Compound & Symmetry & System & measured & Theory & Remark & Result \\
\hline
orthorhombic GeS & Pnma & +4.5% shear strain between [010] and [100] & unstrained GeS (Pnma): smallest direct gap 1.7 eV (single crystal, 20 K, photoreflectance) & DFT (LDA) & doubtful: it relaxed to a cell whose proportions differ from the given one's by over 8% & calculated minimum direct band gap 0.955 eV \\
Ni$_{2}$CuSn intermetallic & No. 139 & - & - & DFT (r2SCAN) & - & DOS near E$_{F}$ (about ±0.2 eV) 0.544 states/eV per atom; avg. Fermi velocity v$_{F}$ 5.354 10⁵ m/s \\
Zr$_{5}$Co intermetallic & No. 123 & - & - & HSEsol & - & volume 20.1 A^3/atom \\
Au$_{4}$Al$_{3}$ intermetallic & No. 139 & - & - & TM & - & volume 16.1 A^3/atom \\
In$_{3}$GaTeS$_{3}$ & No. 6 & +1% (001) biaxial strain & - & DFT-PBEsol & - & volume 24.8 A^3/atom \\
ordered Na$_{0.5}$K$_{1.5}$S & No. 115 & - & - & DFT (r2SCAN) & - & formation enthalpy -1.23 eV per atom \\
B$_{2}$PN & No. 160 & - & - & DFT (r2SCAN) & - & hole conductivity effective mass (directional harmonic mean) 0.289 m_e; arithmetic mean of the Voigt and Reuss shear moduli 194.7 GPa; Young's modulus (Voigt–Reuss–Hill average) 453.3 GPa; stiffness matrix element C11 451.2 GPa; stiffness matrix element C12 106.6 GPa \\
BCl3 & P63/m & - & - & HSE06+D3 & - & calculated VBM–CBM gap 6.20 eV \\
ReSn₂S₂Se₄ & P3m1 & - & - & rev-vdW-DF2 & - & DOS near E$_{F}$ (about ±0.2 eV) 0.385 states/eV per atom \\
radium hafnium oxide RaHfO$_{3}$ & No. 221 & - & - & DD-r2SCANH & - & calculated VBM–CBM gap 6.08 eV \\
rutile GeO2 & P42/mnm & +4.5% shear strain between [001] and [110] & unstrained GeO2 (rutile-type, P42/mnm): highest zone-centre phonon 873 cm⁻¹ (300 K, micro-Raman spectroscopy) & hybrid DFT (HSE06) & without LO-TO splitting & maximum zone-center phonon frequency (no LO-TO splitting) 869 cm^-1 \\
IrCu intermetallic & No. 166 & - & - & DFT-PBEsol & doubtful & bulk resistivity at room temperature 11.7 μΩ·cm \\